[HSE] tetragonal BaLa₂Mg₃ [#123], -3% uniaxial strain along [110]: theoretical band gap = 0.00 eV
[DD-RSH-CAM] ferroelectric LiNbO3 [R3c]: theoretical band gap = 6.09 eV; vs observed: band gap = 4.0 eV (approximate value)
[PBEsol+DMFT] trigonal Au₉LiPd₂ [#164]: theoretical band gap = 0.00 eV
[HSE] TiRuAgPt [Pmmm]: theoretical band gap = 0.00 eV
[GW (G0W0@r2SCAN)] rhombohedral Mg₃O₅Zn₂ [#166], at 2 GPa: theoretical band gap = 5.40 eV
[LDA] orthorhombic Pd₂V [#71], -0.8% uniaxial strain along [001]: theoretical band gap = 0.00 eV
[HISS] cubic Co₃Ni [#221], at 4.5 GPa: theoretical band gap = 0.00 eV
[HSE] trigonal BCd₂ [#164], on the lattice of Mg2B: theoretical band gap = 0.00 eV
[r2SCAN+D4] rhombohedral Ga₂In₃P₄Sb [#160], +1.6% biaxial strain in the (0001) plane, other dimensions held: theoretical band gap = 0.00 eV
[HSE03] orthorhombic CdMgSSe [#25], -1.5% biaxial strain in the (001) plane: theoretical band gap = 1.41 eV
[GW (G0W0@r2SCAN)] tetragonal MgS₂Zn [#122]: theoretical band gap = 4.46 eV
[GW (G0W0@HSE06)] tetragonal MgGa₂Se₄ (magnesium gallium selenide) [#121], on the lattice of MgAl2Se4: theoretical band gap = 2.77 eV; vs observed: unstrained MgGa2Se4 (defect chalcopyrite-like, tetragonal, I-4): band gap = 2.96 eV (powder, 300 K, UV-Vis-NIR diffuse reflectance)
[HSE] trigonal KO₂Tl [#164], on the lattice of KInO2: theoretical band gap = 2.42 eV
[HSE] tetragonal In₂Si₂Y [#139]: theoretical band gap = 0.00 eV
[LDA] MoO3-II [P21/m], +1.5% uniaxial strain along [001]: theoretical band gap = 1.89 eV; vs observed: unstrained MoO3 (orthorhombic layered, Pnma): band gap = 3.0 eV
[HSE] orthorhombic AgInSr [#44], -2.25% biaxial strain in the (001) plane, other dimensions held: theoretical band gap = 0.00 eV
[BEEF-vdW] orthorhombic CuHfMgZn [#44]: theoretical band gap = 0.00 eV
[DD-r2SCANH] monoclinic Hg₂SSe₄TeZn₄ [#5], +2.4% shear strain between [100] and [010]: theoretical band gap = 1.42 eV
[r2SCAN+rVV10] Na2O [P-3m1]: theoretical band gap = 1.01 eV
[LDA] cubic Br₂KNa [#225]: theoretical band gap = 3.42 eV
[r2SCAN+rVV10] Tl2MnCl5Br [I4mm], on the lattice of Cs2MnCl5Br: theoretical band gap = 1.01 eV
[rVV10] triclinic Cd₂Mg₄Se₅Te [#1]: theoretical band gap = 1.50 eV
[r2SCAN+SOC] KCdTlCl6 [P312]: theoretical band gap = 2.83 eV
[HSE] tetragonal CuGaHg₂S₄ [#121]: theoretical band gap = 1.11 eV